Task: estimate the r2SCAN+rVV10 result for Ga4GeSe4 (I-4).
Answer: formation energy from the elements -0.58 eV/atom

Task: estimate the r²SCAN result for a (100)-oriented B₂O₃ surface (Aea2, No. 41).
Answer: surface energy γ 0.59 J/m²
When B2O3 (phase not stated) is measured, the mean surface energy is 0.096 J/m² (solid).

Task: estimate the r²SCAN result for Ni₂InAs (Pmmn, No. 59) (spin-orbit: if heavy).
Answer: electrical resistivity due to phonon scattering at 300 K in the direction of highest conductivity (r²SCAN plus any spin-orbit coupling correction) 10.07 μΩ cm, ρ_max/ρ_min over directions (r2SCAN, SOC-corrected where applicable) 2.60, electrical resistivity due to phonon scattering at 77 K in the Ziman approximation, using r2SCAN with any correction for spin-orbit interaction 3.05 μΩ cm, (1/ρ)(dρ/dT) of the phonon-limited resistivity at 300 K in r2SCAN with any SOC correction 0.353 % per K, τ_Drude (300 K, r2SCAN, SOC-corrected where applicable) 9.8 fs and Drude plasma frequency from r2SCAN, SOC-corrected where applicable 5.50 eV

Task: estimate the r2SCAN+rVV10 result for cubic Mg₂Sn.
Answer: volume per atom 25.5 Å³ per atom
In the lab, it shows a volume of 25.73 Å³/atom (diffraction).